GGA-PBEsol predicts that Hf2ZrTiO8 in Pmm2 (-2% biaxial strain parallel to (001)) has a volume of 19 Å³ per atom.
GGA-PBEsol predicts that IrSn4 in Ccce has a volume of 23 Å³ per atom. As measured, IrSn4 (I41/acd) has a volume of 22.66 Å³/atom (diffraction).
GGA-PBEsol gives Au2PdInSn4 in P2/m a volume of 23 Å³ per atom.
MACE-MPA-0 (machine-learned potential) gives Hf2GeSiO8 in I-4 (+1% biaxial strain parallel to (100)) a volume of 10 Å³ per atom.
GFN1-xTB (tight binding) predicts that wurtzite GaN in P63mc (+4.5% biaxial strain in the (0001) plane) has a volume of 14 Å³ per atom. Measurements on unstrained GaN (P63mc) find a volume of 11.52 Å³/atom (diffraction).
GGA-PBE predicts that zinc-blende boron phosphide in F-43m has a volume of 12 Å³ per atom. As measured, BP (F-43m) has a volume of 11.77 Å³/atom (diffraction).
PET-OMat-S (machine-learned potential) predicts that PdNiGe2 in Pmn21 (-1.2% biaxial strain in the (001) plane) has a volume of 15 Å³ per atom.
LAK predicts that Sn2Si3Ge5 in I-4m2 has a volume of 25 Å³ per atom.
rev-vdW-DF2 gives ZnSnO2 in P4mm a volume of 17 Å³ per atom.
GGA-PBEsol predicts that Si2GeO6 in C222 has a volume of 15 Å³ per atom.
GGA-PBEsol gives ZrGe3O8 in P2/c (ordered, space group P2/c, 25% unlike pairs) a volume of 11 Å³ per atom.
PET-OMat-S (machine-learned potential) predicts that Ni2AlO4 in Fd-3m has a volume of 10 Å³ per atom.
GGA-PBE gives Pt3CoGeSi3 in Pm a volume of 15 Å³ per atom.
GGA-PBEsol predicts that Ni5AuZn6 in Pmmm (-1% uniaxial strain along [100]) has a volume of 12 Å³ per atom.
GGA-PBEsol predicts that CoNi3Si4 in Pm (+1% strain applied along the [010] axis) has a volume of 12 Å³ per atom.
GGA-PBE predicts that Rh2Sn in Pnma (+2% strain applied along the [010] axis) has a volume of 16 Å³ per atom. In experiments on unstrained Rh2Sn (Pnma), the volume is 15.94 Å³/atom (diffraction).